DFT results

compound, space group, functional, result, experiment
ZrPd3, P6_3/mmc, r²SCAN, net spin moment 0.00 μ_B/atom, -
MgGeP2, Pmc2_1, HSE, calculated smallest valence-to-conduction band separation at the same k-point 1.13 eV; theoretical density 2.99 g/cm3; decomposition energy ΔE_d (compound minus competing phases) 39 meV per atom, "MgGeP2 (sphalerite, F-43m): band gap = 2.0 eV, density = 2.92 g/cm³ (298 K, X-ray)"
Mg2NbN3, C2/c, HSE, net spin moment 0.00 μ_B/atom, -
NaAlSn2, C222_1, GGA-PBE, V/N 28.3 Å³/atom, -
Pd3Pt3Sn2Ge, P-62m, r²SCAN, modulus of rigidity 42.4 GPa; Young's modulus 118 GPa, -
ordered PbTe0.5S0.5, R-3m, GGA-PBE, calculated band gap E_g 0.63 eV, -
YbOsB4, Cmmm, r²SCAN, bulk modulus K 235 GPa, -
KCu2Mg2V3O12, C2/c, r²SCAN, theoretical density 3.80 g/cm3; decomposition energy ΔE_d (compound minus competing phases) 17 meV per atom; cohesive energy per atom 5.32 eV atom⁻¹, -
Sr2Cu2CoO2Se2, I4/mmm, r²SCAN, V/N 16.8 Å³/atom, "volume = 16.72 Å³/atom (298 K, diffraction)"
CsLiCd2S3, P2221, r²SCAN, formation energy from the elements -1.08 eV atom⁻¹, -
Mg2SiSe4, Pmn2_1, HSEsol, calculated smallest valence-to-conduction band separation at the same k-point 3.64 eV; theoretical density 3.56 g/cm3; decomposition energy ΔE_d (compound minus competing phases) 64 meV per atom, -
ScZr3, Pm-3m, GGA-PBE, theoretical density 5.69 g/cm3; decomposition energy ΔE_d (compound minus competing phases) 55 meV per atom; cohesive energy per atom 5.65 eV atom⁻¹; D(E_F) 1.55 per eV per atom, -